DFT results

trigonal LaCuS2 [P3m1, no. 156] was studied in DFT (r2SCAN), where its lattice parameter a equals 4.104 Å, its lattice constant c equals 6.240 Å, its crystal density equals 4.863 g/cm³, its average nearest-neighbor distance equals 2.460 Å and its shortest interatomic distance equals 2.284 Å. In the lab, LaCuS2 (monoclinic, P21/c) shows a density of 5.29 g/cm³ (single crystal, directly measured density).
Within r2SCAN+rVV10, Zr_Sc (next to 6 Cl) in rhombohedral Sc7NiCl12 [R-3, no. 148] (1/14 substitution) is found to have a total spin magnetic moment of the cell of 3 μB and a highest spin moment of any atom of 1.137 μB.
A neutral Na-on-Hf antisite (site 2 of 2) in NaBiHf2O6 [R3] (40-atom cell) was studied in hybrid DFT (HSE06), where its mean outward relaxation of the nearest neighbours around the defect equals 0.207 Å and its largest host-atom relaxation distance equals 0.668 Å.
Within M08-HX, Cl_Se (site 1 of 2) in trigonal ordered HfS1.6Se0.4 [P3m1, no. 156] (1/6 substitution) (remark: doubtful) is found to have a theoretical largest energy gap near the Fermi level of 1.661 eV, a total spin magnetic moment of the cell of 0.500 μB and a highest spin moment of any atom of 0.099 μB. In experiments on undoped HfS1.6Se0.4 (alloy, P-3m1), the band gap is 1.73 eV (300 K, optical absorption edge).
monoclinic CsZnI3 [C2/m, no. 12] was studied in DFT (PBEsol), where its theoretical bandgap equals 3.0 eV.
Within DFT-LDA, V_Mg⁰ in cubic MgHfNi4 [F-43m, no. 216] (24-atom supercell) is found to have an electronic DOS in a window of about ±0.4 eV centered on the Fermi energy of 0.781 states/eV per atom.
Ga_In⁰ in rhombohedral InGa3AsSb3 [R3m, no. 160] (32-atom supercell) was studied in optB88-vdW, where its electronic DOS in a window of about ±0.4 eV centered on the Fermi energy equals 0.072 states/eV per atom.
Within hybrid DFT (HSE06), Fe substituting for Pt (site 3 of 5) in Rh3Pt12Cu [P4/mmm] (8.33% Fe) (remark: doubtful: the cells may be in different spin or electronic states, so their differences needn't come from the stated change) is found to have an electronic DOS in a window of about ±0.4 eV centered on the Fermi energy of 0.633 states/eV per atom, a spin polarization near the Fermi level of -3.41 % and a total spin magnetic moment of the cell of 5.202 μB.
P_S in monoclinic ordered GaSe0.75S0.25 [C2/m, no. 12] (1/4 substitution) was studied in PBEsol+D3 (remark: doubtful: the moment doesn't fit the electron count, so bands are partly filled on this k-mesh), where its total spin magnetic moment of the cell equals 0.560 μB and its highest spin moment of any atom equals 0.072 μB.
Within hybrid DFT (HSE06), MoW3Cr9 [R3m] is found to have a theoretical bandgap of 0.0 eV.
V_Sc⁰ (site 3 of 3) in tetragonal Sc5PtNi4 [P4/mmm, no. 123] (40-atom supercell, elemental reference states) was studied in r2SCAN+SOC (remark: doubtful: it includes the strain energy of another functional's geometry), where its formation enthalpy equals 3.0 eV.
Within DFT (PBEsol), a (110) film of Sr4ZnIn (about 8 Å thick) is found to have an electron work function of 2.9 eV.
The (11-20) surface of YAgSe2 [P-3m1] (12.1 Å film) was studied in HISS, where its ionization potential (IP) equals 6.2 eV.
tetragonal Cu4Pd2Co8NiPt [I4/mmm, no. 139] was studied in v2-sregTM, where its magnetic moment equals 1.0 μB per atom.
Within hybrid DFT (HSE06), tetragonal RuPd2NiGe2 [P42/nmc, no. 137] (remark: doubtful: it includes the strain energy of another functional's geometry) is found to have an enthalpy of formation of -0.4 eV atom⁻¹.
Bi_Si (5-fold site) in tetragonal Ca2Pt7GaSi3 [I-4m2, no. 119] (1/6 substitution) was studied in r2SCAN+SOC (remark: doubtful: it includes the strain energy of another functional's geometry), where its substitutional energy equals 2.9 eV.
the NaCl-type NpSe (110) surface (thickness t = 8.0 Å) was studied in DFT (r2SCAN), where its electron work function equals 2.9 eV.
tetragonal Au4Cu [I4/m, no. 87] was studied in TM, where its electronic DOS in a window of about ±0.2 eV centered on the Fermi energy equals 0.286 states/eV per atom.
Within DFT (r2SCAN), Sb_Ir in rhombohedral ZnIrF6 [R-3, no. 148] (1/4 substitution) (remark: doubtful) is found to have a substitutional energy of -4.0 eV.
Sb_Si in orthorhombic ScCu2Si [Cmcm, no. 63] (1/8 substitution) was studied in DFT (r2SCAN), where its lattice parameter a equals 3.890 Å, its b-axis lattice constant equals 9.551 Å, its lattice constant c equals 6.385 Å, its mean dopant-site bond length (CN = 9) equals 2.695 Å and its volume change per atom equals 2.350 %.
Within HISS+SOC, the tetragonal Cs2SeF4Cl2 (101) surface [I4/m, no. 87] (thickness t = 5.8 Å) is found to have a conduction band minimum below the vacuum level of 2.7 eV.
Within vdW-DF3-opt2, V_Ti⁰ in tetragonal Ba3Ti2S7 [I4/mmm, no. 139] (24-atom supercell) is found to have a theoretical energy gap between occupied and unoccupied states of 0.000 eV.
tetragonal CaPt3Si [I4mm, no. 107] was studied in DFT (PBEsol), where its electronic DOS in a window of about ±0.2 eV centered on the Fermi energy equals 0.274 states/eV per atom, its isotropic shear modulus μ (Hill approximation) equals 59.74 GPa, its E_VRH equals 159.3 GPa, its elastic constant C11 equals 210.7 GPa, its elastic constant C12 equals 123.6 GPa and its elastic constant C13 equals 124.7 GPa.
Within hybrid DFT (HSE06), rhombohedral Ni3Sn4 [R-3m, no. 166] is found to have a theoretical bandgap of 0.0 eV. Experimentally, Ni3Sn4 (C2/m) has a band gap of 0 eV (metallic, no gap).